Computed values

HSE06 run on ZnSe (zinc(II) selenide) (space group R3m), biaxially strained by -2% in the (0001) plane finished: mean atomic volume = 23 Å3/atom; vs experimental value: unstrained ZnSe (F-43m): volume 22.55 Å³/atom (diffraction)
HSE06 run on AgGaSeTe (space group I2₁2₁2₁) finished: mean atomic volume = 28 Å3/atom
r²SCAN run on HgBiAs (space group P3m1) finished: mean atomic volume = 29 Å3/atom
LDA run on stannite Cu2HgGeTe4 (space group I-42m) finished: mean atomic volume = 27 Å3/atom
PBEsol run on RuCuAl (space group Fmmm) finished: mean atomic volume = 13 Å3/atom
WC run on Mg₂CuAgSb₂ (space group P-4m2) finished: mean atomic volume = 22 Å3/atom
rev-vdW-DF2 run on HfTi2Te6 (space group P-31m) finished: mean atomic volume = 29 Å3/atom
BLYP run on Cs₂NaRhF₆ (space group Fm-3m) finished: mean atomic volume = 18 Å3/atom
PET-OMat-S (machine-learned potential) run on Ta₂Nb₂CN (space group P3m1) finished: mean atomic volume = 14 Å3/atom
LDA run on Y₃CuO₆ (space group P-1) finished: mean atomic volume = 12 Å3/atom
PET-OMat-S (machine-learned potential) run on Ga₂SSe₂ (space group Imm2), biaxially strained by +2% in the (001) plane finished: mean atomic volume = 26 Å3/atom
PBEsol run on MgBi₂O₆ (space group P4₂/mnm), biaxially strained by -1% in the (001) plane finished: mean atomic volume = 13 Å3/atom